Calculated properties

compound  space group  system  observed  method  remark  result
MoWNbSe6  P3m1, no. 156  -  -  hybrid DFT (HSE06)  -  calculated electronic band gap 0.00 eV
ordered ZnSiP1.5Sb0.5  C2, no. 5  in the unit cell of Zn2Si2P3As  -  DFT (r2SCAN)  -  CBM effective mass 0.31 m_0
CuRu4  Immm, no. 71  under biaxial strain of -1.2% in the (001) plane  -  DFT (r2SCAN)  -  cell volume per atom 13.1 Å3/atom
cesium vanadium trichloride (CsVCl3)  P6_3/mmc, no. 194  -  -  vdW-DF2  doubtful: the run may have ended in a false, metastable or unconverged electronic or spin state  calculated electronic band gap 0.00 eV
BaPtGe2  R-3m  -  -  hybrid DFT (HSE06)  doubtful: it includes the strain energy of another functional's geometry  heat of formation -0.78 eV/atom
vanadium monoselenide (VSe)  Pnma, no. 62  -  -  DFT (r2SCAN)  -  density of states N(E) averaged over approximately EF ± 0.4 eV 0.771 states/eV per atom
Mg5PbSSe5  R3  -  -  DFT (r2SCAN)  -  CBM effective mass 0.33 m_0
PtNiF6  P312, no. 149  -  PtNiF6 (R-3): volume = 12.00 Å³/atom (diffraction)  DFT (r2SCAN)  -  cell volume per atom 11.5 Å3/atom
SrNi2GaAl  I-4m2  -  -  BLYP  doubtful: it includes the strain energy of another functional's geometry  heat of formation -0.41 eV/atom
Pd2Pt2La2P3  I-4m2, no. 119  -  -  DFT-PBEsol  -  cell volume per atom 18.4 Å3/atom
Na2MgCdF6  R3  -  -  SevenNet-0 (machine-learned potential)  -  lowest q = 0 optical phonon frequency ν_opt (minus sign if imaginary) 70.43 cm^-1
Cd3Zn3Se5Te  P3m1  +1.6% biaxial strain in the (0001) plane  -  DFT-PBEsol  doubtful: two programs disagree under PBEsol  hole effective mass (harmonic mean over directions) 0.308 m_0
TaNiB2  Pnma  -  volume = 9.58 Å³/atom (diffraction)  DFT-PBE  -  cell volume per atom 9.6 Å3/atom
CsBrCl2  P63/mmc  +3% biaxial strain in the (0001) plane, other dimensions held  -  hybrid DFT (HSE06)  -  calculated electronic band gap 4.00 eV
PbCu2SrSb2  P-3m1, no. 164  -  -  hybrid DFT (HSE06)  -  elastic constant C33 63.19 GPa; elastic constant C44 30.37 GPa; ν_VRH 0.256; aggregate compressional wave velocity VP 3.612 km/s; transverse wave speed cT in a polycrystalline solid 2.068 km/s; Debye temperature derived from elastic moduli 232.1 K
Na2AgCl3  P-3m1, no. 164  -  -  DFT-PBEsol  without LO-TO splitting  highest Γ-point phonon frequency 233 cm^-1
CdPb4Se5  I4/mmm  -1% biaxial strain in the (110) plane  -  DFT (r2SCAN)  -  CBM effective mass 0.21 m_0
CoIrRu4Si2  P-4m2, no. 115  in the unit cell of Fe4IrCoSi2  -  hybrid DFT (HSE06)  -  magnetization M 0.94 μB per atom
CdLi2STe  P3m1, no. 156  under biaxial strain of +4.5% in the (0001) plane  -  DFT (r2SCAN)  doubtful: two programs disagree under PBEsol  hole effective mass (harmonic mean over directions) 0.568 m_0
C7H8N4Te  P2_1, no. 4  -  -  HSE06+D3  -  calculated minimum direct band gap 2.444 eV
WMn3O6  R-3, no. 148  -  a = 8.893, c = 10.478 Å (diffraction)  DFT (r2SCAN)  not the ground state  cell parameter a 8.867 angstrom; c-axis lattice parameter 10.44 angstrom; mass density 6.230 g/cm³; average nearest-neighbor distance 1.973 angstrom
CmSe2  P4/nmm, no. 129  -  -  DFT-PBEsol  -  density of states N(E) averaged over approximately EF ± 0.2 eV 0.193 states/eV per atom; near-EF spin polarization -5.59 %; largest local magnetic moment (spin contribution) 6.655 μ_B
PbZn4GeO8  C2/m, no. 12  -  -  hybrid DFT (HSE06)  -  cell volume per atom 11.4 Å3/atom
NiVNb2  Ama2, no. 40  under uniaxial strain of +1.6% in the [010] direction  -  DFT-PBEsol  -  density of states N(E) averaged over approximately EF ± 0.2 eV 1.353 states/eV per atom; strain energy 2.475 meV per atom; σ_uniaxial (tensile > 0) 3.246 GPa
InCdRbI4Br2  C2, no. 5  under biaxial strain of -1.5% in the (001) plane  -  DD-RSH-CAM  -  calculated electronic band gap 4.07 eV
Al4V2Sc  I4/mmm, no. 139  at 8 GPa  -  DFT (r2SCAN)  -  cell parameter a 6.460 angstrom; c-axis lattice parameter 5.029 angstrom; mass density 4.032 g/cm³; average nearest-neighbor distance 2.575 angstrom; average distance from the Al site to its 9 nearest neighbors 2.650 angstrom
CrVAs2  Pmc2_1, no. 26  -  -  DFT (r2SCAN)  -  cell parameter a 3.306 angstrom; lattice constant b 6.152 angstrom; c-axis lattice parameter 5.710 angstrom; mass density 7.227 g/cm³; average nearest-neighbor distance 2.396 angstrom
Ni4PdPt2  R3m, no. 160  ferromagnetic configuration  -  DFT (r2SCAN)  -  density of states N(E) averaged over approximately EF ± 0.4 eV 0.895 states/eV per atom; near-EF spin polarization -60.45 %; largest local magnetic moment (spin contribution) 1.028 μ_B
Hf4NbC4  I4/m  -3% biaxial strain in the (001) plane  -  DFT-PBEsol  -  density of states N(E) averaged over approximately EF ± 0.2 eV 0.442 states/eV per atom; strain energy 38.65 meV per atom; mean in-plane stress σ∥ (positive = tensile) -16.43 GPa
BaSrIrZn6  P3m1  -  -  hybrid DFT (HSE06)  -  density of states N(E) averaged over approximately EF ± 0.2 eV 0.425 states/eV per atom
HfFe2  Fd-3m  -  -  hybrid DFT (HSE06)  doubtful: it includes the strain energy of another functional's geometry  heat of formation -0.07 eV/atom
FeKSe2  C2/c, no. 15  -  -  DFT-PBEsol  -  magnetization M 0.00 μB per atom